According to PBEsol, CrMnSi2 (space group Pmn21) has a total magnetic moment per atom of 0.25 μB per atom.
According to PBE, epsilon-Ti2N (space group P42/mnm) has an average DOS within approximately ±0.2 eV of the Fermi level of 0.496 states/eV per atom.
According to PBE, YScGa₂N₄ (space group Cm) (at 3 GPa) (remark: doubtful) has an orientationally averaged effective hole mass (harmonic average) of 0.590 m_0.
According to PBEsol, BaSrZr₂O₆ (space group P4/mmm) has a theoretical Eg (direct) of 3.453 eV.
At the PBEsol level, a nanosheet of NiCl₂ (constrained to the ZnCl₂ lattice) shows an E_vac − E_VBM of 6.54 eV.
At the PBEsol level, Sc2GaAlN4 (space group P3m1) (+1.6% biaxial strain in the (0001) plane, other dimensions held) shows a total energy per atom referenced to zero strain of 7.088 meV/atom and a mean in-plane stress (negative in compression) of 5.696 GPa.
According to r2SCAN, CaSrSn₂O₆ (space group P4/mmm) has a theoretical Eg (direct) of 3.293 eV.
According to r2SCAN, Be2ZnF6 (space group C222) (+1.6% biaxial strain in the (001) plane) has a volume per atom of 15.0 Å3/atom.
At the rev-vdW-DF2 level, W2MoReTe8 (space group Pmm2) shows a theoretical bandgap energy of 0.00 eV.
According to revTPSS, HfCl3 (space group P63/mcm) (remark: doubtful) has an average DOS within approximately ±0.2 eV of the Fermi level of 0.365 states/eV per atom.
At the PBE+D3(BJ) level, WMoS₄ (space group R3m) (ε_biax = -2.4% in the (0001) plane) shows a volume per atom of 16.7 Å3/atom.
At the PBEsol level, Cu₂NiSnS₄ (space group I4̄) (biaxially strained by -2.25% in the (001) plane, cell otherwise fixed) shows a ⟨dNN⟩ of 2.204 Å, a minimum first-shell distance around Cu of 2.221 Å and a longest Cu–neighbour distance in the first coordination sphere of 2.226 Å.
At the PBEsol level, a sheet of AlSe (+1.5% uniaxial strain along a shortest lattice vector, other dimensions held) shows an electron affinity (EA) of 3.61 eV.
At the MACE-MPA-0 (machine-learned potential) level, Ge₂Si₃ (space group Cm) (at 3 GPa) shows a volume per atom of 20.7 Å3/atom.
At the r2SCAN level, Y₄AsO₄Cl (space group P2/m) (ε_[010] = -1%, uniaxial) shows a total energy per atom referenced to zero strain of 0.861 meV/atom and a σ_uniaxial (tensile > 0) of -1.498 GPa.
At the PBE level, CuAu-ordered Ga₂SbAs shows a volume per atom of 26.9 Å3/atom.
According to PBEsol, CrNbCSi (space group R3m) (ε_biax = -2.4% in the (0001) plane) has a lattice constant a of 2.898 Å, a c lattice constant of 19.55 Å, a theoretical density of 6.480 g/cm³, a ⟨dNN⟩ of 2.151 Å, a minimum first-shell distance around C of 1.926 Å and a longest C–neighbour distance in the first coordination sphere of 2.161 Å.
Measurements on BN (hexagonal (layered), P63/mmc) find a smallest direct gap of 6.42 eV (film, 300 K, photocurrent excitation spectroscopy). According to HSEsol, BN (space group F4̄3m) (ε_biax = -2.4% in the (001) plane) has a theoretical Eg (direct) of 10.49 eV.
According to PBEsol, Ag₃SbTe₄ (space group Pm3̄m) has a volume per atom of 25.3 Å3/atom.
According to PBE, Sr₂RhO₂S₂ (space group Imm2) (ε_[001] = -0.75%, uniaxial) has an average DOS within approximately ±0.2 eV of the Fermi level of 0.467 states/eV per atom, a DOS spin polarization near EF of -54.58 %, a largest local magnetic moment (spin contribution) of 0.383 μ_B, a total energy per atom referenced to zero strain of 0.530 meV/atom and a σ_uniaxial (tensile > 0) of -1.018 GPa.
At the PW91 level, Hf₄AgZnAl₆ (space group C2/m) shows an average DOS within approximately ±0.4 eV of the Fermi level of 0.562 states/eV per atom.
At the PBEsol level, Hf₃ZrN₂ (space group Amm2) (at 5 GPa) shows a volume per atom of 14.9 Å3/atom.
At the PBEsol level, EuTe (space group Fm-3m) (+2% uniaxial strain along [111]) shows a total magnetic moment per atom of 3.49 μB per atom.
According to PET-MAD-S 1.6 (machine-learned potential), AuScSe2 (space group I41/amd) has a formation energy per atom of -1.06 eV per atom.
According to PBEsol+U, PbAl₂SnO₆ (space group P4/mmm) (constrained to the PbRu₂SnO₆ lattice) has an average DOS within approximately ±0.2 eV of the Fermi level of 0.506 states/eV per atom.
According to PW91, Pb7C (space group Amm2) has an average DOS within approximately ±0.2 eV of the Fermi level of 0.441 states/eV per atom.
At the PBE level, AgCo2Ni (space group Pmm2) shows a theoretical density of 9.279 g/cm³, a ⟨dNN⟩ of 2.514 Å, a lattice constant a of 2.616 Å, a b lattice parameter of 4.270 Å, a c lattice constant of 4.557 Å and an average distance from the Ag site to its 12 nearest neighbors of 2.642 Å.
In the lab, unstrained CaH2O2 (P-3m1) shows a refractive index of 1.574 (at 589 nm). In the lab, unstrained CaH2O2 (portlandite, P-3m1) shows a size of the birefringence of 0.029 (optically negative). At the LDA level, CaH₂O₂ (space group P3̄m1) (ε_biax = +1.5% in the (0001) plane) shows an average electronic part of the relative permittivity of 2.788, a polarization-averaged long-wavelength refractive index of 1.670 and a birefringence (ne − no) of -0.082.
According to HSE06@PBE, a sheet of BiSbSe3 (remark: doubtful) has an E_vac − E_VBM of 5.94 eV.
Experimentally, CoMnO3 (R-3) has a = 4.933, c = 13.71 Å (ilmenite, 298 K). According to PBE+U, ilmenite-type CoMnO₃ has a lattice constant a of 5.002 Å and a c lattice constant of 13.86 Å.
According to PBE, Sr2MnFeO6 (space group P4/mmm) (+2.25% shear strain between [110] and [001]) has a total magnetic moment per atom of 0.67 μB per atom.
At the PBEsol level, B2 MgSc (space group Pm-3m) (-0.8% uniaxial strain along [110]) shows an average DOS within approximately ±0.2 eV of the Fermi level of 1.230 states/eV per atom, an average band velocity magnitude at EF of 3.148 10⁵ m/s, a total energy per atom referenced to zero strain of 0.333 meV/atom and a σ_uniaxial (tensile > 0) of -0.546 GPa.